At the r²SCAN+rVV10 level, CdThBr<sub>6</sub> (space group C2/m) (remark: doubtful: it includes the strain energy of another functional's geometry) shows a formation energy of -1.8 eV/atom. At the DFT (r2SCAN) level, BeZnS2 (space group I-42d) shows a crystal density of 3.417 g/cm3, a ⟨d<sub>NN</sub>⟩ of 2.173 angstrom, a lattice parameter a of 5.153 angstrom, a unit-cell edge length c of 10.14 angstrom and an average of the 2 shortest interatomic distances from the S site of 2.123 angstrom. According to SCAN+rVV10, L21 Co<sub>2</sub>MnSb (at p = 6 GPa) has a D(E) averaged from about 0.2 eV below to about 0.2 eV above E<sub>F</sub> of 0.188 states/eV per atom, a Fermi velocity averaged over the Fermi surface of 8.453 10⁵ m/s, a spin polarisation of the electronic states near the Fermi level of 99.98 % and a largest local magnetic moment (spin contribution) of 3.584 Bohr magnetons. At the hybrid DFT (HSE06) level, BaZnSi (space group P6<sub>3</sub>/mmc) shows a formation energy of -0.4 eV/atom. At the hybrid DFT (HSE06) level, titanium orthosilicate (TiSiO<sub>4</sub>) (space group C222<sub>1</sub>) shows a formation energy of -3.0 eV/atom. According to DFT (PBEsol), BaZrAs<sub>2</sub>O<sub>8</sub> (space group P-3) has a lowest ω<sub>opt</sub>(Γ) (< 0 if imaginary) of 34.01 cm⁻¹, an average high-frequency dielectric constant of 3.482, a n<sub>avg</sub> (long-wavelength limit, mean over directions) of 1.866 and an extraordinary minus ordinary refractive index of -0.012. At the hybrid DFT (HSE06) level, ordered AlAs<sub>0.5</sub>Sb<sub>0.5</sub> (space group R3m) (+1% [11-20] uniaxial strain, lateral dimensions fixed) shows a computed band gap E<sub>g</sub> of 1.1 eV. At the hybrid DFT (HSE06) level, MnNiPdS<sub>6</sub> (space group P312) (remark: not the ground state) shows a largest local magnetic moment (spin contribution) of 3.312 Bohr magnetons. At the hybrid DFT (HSE06) level, indium(II) telluride (InTe) (space group Fm-3m) shows an atomic volume of 30 Å^3/atom. As measured, it has a volume of 29.22 Å³/atom (diffraction). According to r²SCAN+SOC, ScMo<sub>5</sub> (space group C2/m) (under biaxial strain of +0.75% in the (001) plane) has a D(E) averaged from about 0.2 eV below to about 0.2 eV above E<sub>F</sub> of 0.658 states/eV per atom, a strain energy per atom of 2.226 meV atom⁻¹ and a mean biaxial stress (tension positive) of 2.881 GPa. At the hybrid DFT (HSE06) level, PdPt2Te3Se3 (space group R3) shows a computed band gap E<sub>g</sub> of 0.0 eV. At the DFT (PBEsol) level, LaScGe<sub>2</sub>O<sub>7</sub> (space group C2) shows a static dielectric constant ε<sub>0</sub> of 13. According to DFT (LDA), PbSbNO<sub>2</sub> (space group Ima2) (remark: doubtful: it includes the strain energy of another functional's geometry) has a formation energy of -0.8 eV/atom. According to DFT (r2SCAN), RbZn5 (space group P6/mmm) has a ρ × λ parallel to the c axis of 6.633 10⁻¹⁶ Ω m². According to DFT (PBEsol), ordered Na<sub>0.5</sub>Li<sub>0.5</sub>BeBi (space group P-3m1) has a lowest ω<sub>opt</sub>(Γ) (< 0 if imaginary) of 28.92 cm⁻¹. At the DFT (r2SCAN) level, ordered Mo<sub>1.5</sub>W<sub>0.5</sub>N (space group Pmm2) (+1% [001] uniaxial strain) shows a computed band gap E<sub>g</sub> of 0.0 eV. At the hybrid DFT (HSE06) level, TiGa<sub>2</sub>Al (space group I-4m2) shows a D(E) averaged from about 0.2 eV below to about 0.2 eV above E<sub>F</sub> of 0.293 states/eV per atom, a Fermi velocity averaged over the Fermi surface of 6.952 10⁵ m/s, a shear modulus (VRH average) of 88.99 GPa, an E<sub>Hill</sub> of 212.1 GPa, an elastic modulus C<sub>11</sub> of 211.7 GPa and an elastic modulus C<sub>12</sub> of 95.49 GPa. According to MACE-MPA-0 (machine-learned potential), MgTiZn (space group P4/nmm) (remark: doubtful: it relaxed to a cell whose proportions differ from the given one's by over 8%) has a lowest ω<sub>opt</sub>(Γ) (< 0 if imaginary) of 94.09 cm⁻¹. At the DFT (PBEsol) level, ordered Ta<sub>0.5</sub>Nb<sub>0.5</sub> (space group Fd-3m) shows a lattice parameter a of 6.555 angstrom, a crystal density of 12.92 g/cm3 and a ⟨d<sub>NN</sub>⟩ of 2.838 angstrom. At the hybrid DFT (HSE06) level, sodium hydroselenide (NaHSe) (space group P2<sub>1</sub>/m) shows an atomic volume of 20 Å^3/atom. According to MACE-MPA-0 (machine-learned potential), ordered IrPTe<sub>0.75</sub>S<sub>0.25</sub> (space group R3) (under biaxial strain of +3% in the (0001) plane) (remark: without LO-TO splitting) has a highest-frequency Γ mode without LO–TO splitting of 350 cm⁻¹. At the optB86b-vdW level, Y6AlGaN2 (space group Fm-3m) shows a formation energy of -1.1 eV/atom. At the DFT (r2SCAN) level, trizirconium tetranitride (Zr<sub>3</sub>N<sub>4</sub>) (space group R-3m) ((0001) plane strained biaxially by +1.6%, remaining dimensions unchanged) shows a ⟨d<sub>NN</sub>⟩ of 2.177 angstrom, a shortest bond length from Zr to its first coordination sphere of 2.077 angstrom and a distance from zirconium to the furthest atom in its first coordination sphere of 2.312 angstrom. According to hybrid DFT (HSE06), Mg<sub>2</sub>Cd<sub>4</sub>S<sub>3</sub>Se<sub>3</sub> (space group Cm) (lattice parameters set to Mg<sub>2</sub>Pb<sub>4</sub>S<sub>3</sub>Se<sub>3</sub> values) has a computed band gap E<sub>g</sub> of 1.4 eV.